Computed values

r2SCAN gives Ag₃AlGa₂O₆ (C2/m, monoclinic) (+1% [001] uniaxial strain) a lowest optical phonon at the zone centre (negative if imaginary) of 83.63 cm⁻¹, a mean electronic relative permittivity of 5.486 and a long-wavelength refractive index (mean over directions) of 2.342.

rev-vdW-DF2 predicts that Sr₂CdPbS₄ (P2/m, monoclinic) (remark: doubtful: it includes the strain energy of another functional's geometry) has a formation energy of -1.4 eV/atom.

HSE06 gives LaCu₂InO₄ (P3̄m1, trigonal) (under biaxial strain of +3% in the (0001) plane) (remark: without LO-TO splitting) a highest zone-center phonon of 704 cm-1.

HISS gives Ca₃SiO (Imma, orthorhombic) a calculated band gap of 0.8 eV. In the lab, it shows a band gap of 0.87 eV (powder, diffuse reflectance).

r2SCAN gives tristrontium aluminate (I4/mmm, tetragonal) (under biaxial strain of -0.8% in the (001) plane) a calculated smallest direct gap of 2.601 eV. In experiments on unstrained Sr3Al2O6 (Pa-3), the band gap is 6.3 eV.

r2SCAN+D3(BJ) predicts that BaSrS₂O₈ (R3̄, rhombohedral) (lattice fixed to that of BaSrSe₂O₈) has a static dielectric constant of 10.

PBEsol predicts that Cu₂AlGa₃O₈ (R3̄m, rhombohedral) has a density of states within about 0.4 eV of the Fermi level of 0.481 states/eV per atom, a spin polarisation near the Fermi level of -69.03 % and a largest spin moment on one atom of 0.618 μB.

HSE06 predicts that MgLuPdAg (F4̄3m, cubic) has a calculated band gap of 0.0 eV.

HSE06 gives Ni₃Pd (Pm3̄m, cubic) (lattice fixed to that of Ni₃Fe) a density of states within about 0.2 eV of the Fermi level of 0.398 states/eV per atom, a spin polarisation near the Fermi level of -41.14 % and a largest spin moment on one atom of 0.903 μB.

PBEsol predicts that chalcopyrite magnesium silicon diphosphide (external pressure of 1 GPa) (remark: without LO-TO splitting) has a highest zone-center phonon of 488 cm-1.

HSE06 gives Cs2SrMg2S4 (C2/m) a shortest distance from S to its first shell of neighbours of 2.386 Å and a longest distance from S to its first shell of neighbours of 2.511 Å.

r2SCAN gives Y₃As₂Se (C2/m, monoclinic) a volume of 24 Å³/atom.